Computed values

crystal & space group & case & experiment & functional & calculated band gap E$_g$ [eV] \\
\hline
Sc2CoIn & P4/mmm & - & - & N12 & 0.00 \\
Y2FeGa6 & Fm-3m & (111) surface, 9.9 Å film & - & HSE06 & 0.00 \\
MnNi$_4$Ge & - & slab cut parallel to the (100) plane, slab thickness of about 11 Å, surface indexed in the ordered cell & - & PBEsol & 0.00 \\
Sr$_5$Ca & P4/mmm & - & - & PBEsol & 0.00 \\
(110) monoclinic ZrO$_2$ surface & - & thickness t = 7.3 Å & bulk ZrO2 (P21/c): band gap = 5.5 eV & r2SCAN & 4.31 \\
K$_2$AuBr$_5$ & I4mm & - & - & PBEsol & 0.84 \\
AlIn$_2$Se$_3$ & P1 & freestanding sheet, 2-layer-thick film & - & HSE06+D3 & 2.36 \\
(010) Hf$_2$RuSi$_2$ surface & C2/m & thickness t = 6.0 Å & - & HSE06 & 0.00 \\
CoTeI & C2/m & freestanding sheet, 2-layer-thick film & - & HSE06 & 1.41 \\
(010) SrAu$_2$SnSe$_4$ surface & I222 & thickness t = 15.8 Å & - & SOGGA & 1.10 \\
(001) YTiF$_6$ surface & Fm$\bar{3}$m & thickness t = 12.4 Å & - & PBEsol & 0.00 \\
(110) CaMgAu$_2$ surface & P4/mmm & thickness t = 4.8 Å & - & r2SCAN & 0.00 \\